[HSE06] Ga2TeSe, two-dimensional structure: theoretical widest gap near the Fermi level = 2.184 eV, theoretical gap between filled and empty levels = 2.184 eV
[HSE06@PBE] KLuS2 in R-3m, neutral S interstitial, 28-atom cell: theoretical widest gap near the Fermi level = 3.538 eV, theoretical gap between filled and empty levels = 3.538 eV [experimental value: KLuS2 (R-3m): optical gap 4.03 eV (at room temperature, by photoluminescence excitation, on Eu-doped single-crystalline platelets)]
[RPBE] Li2ClI in R-3m, neutral I-site vacancy, 28-atom cell: theoretical widest gap near the Fermi level = 2.012 eV, theoretical gap between filled and empty levels = 1.177 eV
[r2SCAN] LiNO3 in R-3c, neutral interstitial N, 30-atom cell: theoretical widest gap near the Fermi level = 1.351 eV, theoretical gap between filled and empty levels = 1.171 eV
[PBEsol] MgSb2O6 in P42/mnm, F substituting for O (site 1 of 2), 1 in 24: theoretical widest gap near the Fermi level = 0.973 eV, theoretical gap between filled and empty levels = 0.000 eV [experimental value: undoped MgSb2O6 (P42/mnm): optical gap 4.3 eV (powder, optical)]
[AM05] Mg2GeSiN4 in P21, Al-on-Mg substitution (site 1 of 2), 1 in 8: theoretical widest gap near the Fermi level = 3.153 eV, theoretical gap between filled and empty levels = 0.000 eV
[LAK] AlGa5N6 in R3: theoretical widest gap near the Fermi level = 3.131 eV, theoretical gap between filled and empty levels = 3.131 eV
[WC] MoWSe4, Sb-on-Se substitution (next to 2 Mo and 1 W) in a sheet, 1 in 24: theoretical widest gap near the Fermi level = 1.456 eV, theoretical gap between filled and empty levels = 0.000 eV
[r2SCAN] SnSi3O8 in C2/m, neutral O-site vacancy (next to 2 Si and 1 Sn), 48-atom cell: theoretical widest gap near the Fermi level = 3.901 eV, theoretical gap between filled and empty levels = 3.901 eV
[PBE0@PBE] Al3GaO6 in Cm: theoretical widest gap near the Fermi level = 6.445 eV, theoretical gap between filled and empty levels = 6.445 eV [experimental value: Al3GaO6 (alloy, R-3c): band gap 7.88 eV (film, XPS energy-loss onset)]
[r²SCAN+rVV10] InSbNi2O6 in R3 (remark: not the ground state): theoretical widest gap near the Fermi level = 0.874 eV, theoretical gap between filled and empty levels = 0.874 eV
[rev-vdW-DF2] SrAl2B2O7 in R32: theoretical widest gap near the Fermi level = 4.522 eV, theoretical gap between filled and empty levels = 4.522 eV
[LDA] IrSbS in Pmn21, Se-on-S substitution, 1 in 8: theoretical widest gap near the Fermi level = 0.411 eV, theoretical gap between filled and empty levels = 0.411 eV
[PBEsol] wurtzite AlN in P63mc, C-on-N substitution, 4.17% C: theoretical widest gap near the Fermi level = 3.368 eV, theoretical gap between filled and empty levels = 0.315 eV [experimental value: undoped AlN (2H, P63mc): band gap 6.2 eV (direct)]
[r2SCAN] Zn2MgO3 in P3m1, N-on-O substitution (site 3 of 6), 16.7% N (remark: doubtful): theoretical widest gap near the Fermi level = 0.825 eV [experimental value: Zn2MgO3 (alloy, P63mc): band gap 3.99 eV (film, optical transmission)]
[rVV10] calcite-type GaBO3 in R-3c, Ge-on-Ga substitution, 1 in 8: theoretical widest gap near the Fermi level = 2.672 eV, theoretical gap between filled and empty levels = 0.129 eV